Calculated properties

| Crystal | Symmetry | Theory | Volume per atom [Å3/atom] | measured |
|---|---|---|---|---|
| BaDyFe4O7 | No. 1 | r2SCAN+U | 13.9 | - |
| Ti8PdSn2 | C2/m | r2SCAN | 17.7 | - |
| Cr2Pd9Sn | P4/mmm | r2SCAN | 15.2 | - |
| ZnMo6Te6 | No. 5 | r2SCAN+rVV10 | 25.4 | - |
| SrPdIn3 | No. 107 | r2SCAN | 25.7 | - |
| MgFeSn2 | No. 63 | r2SCAN | 20.1 | - |
| Mg2Rh3Sn2 | R3m | r2SCAN | 17.4 | - |
| Ca2Pt7ZnP3 | No. 119 | r2SCAN | 16.7 | - |
| YCuGeTe3 | No. 62 | r2SCAN+rVV10 | 27.5 | - |
| Rb5VO4F2 | No. 38 | r2SCAN | 21.5 | - |
| K3Pr2TbSe6 | No. 12 | r2SCAN+rVV10 | 30.2 | - |
| C16H32CoN2O16P4 | No. 2 | r2SCAN+rVV10 | 9.4 | - |
| Ba3Pt2 | No. 167 | r2SCAN | 38.9 | - |
| UHSeS | R3m | r2SCAN+rVV10 | 19.7 | - |
| Sr2Ca6IrAu | No. 225 | r2SCAN | 38.1 | - |
| Cs3Ba4(CO3)3F5 | No. 186 | r2SCAN | 18.2 | volume 18.22 Å³/atom (293 K, diffraction) |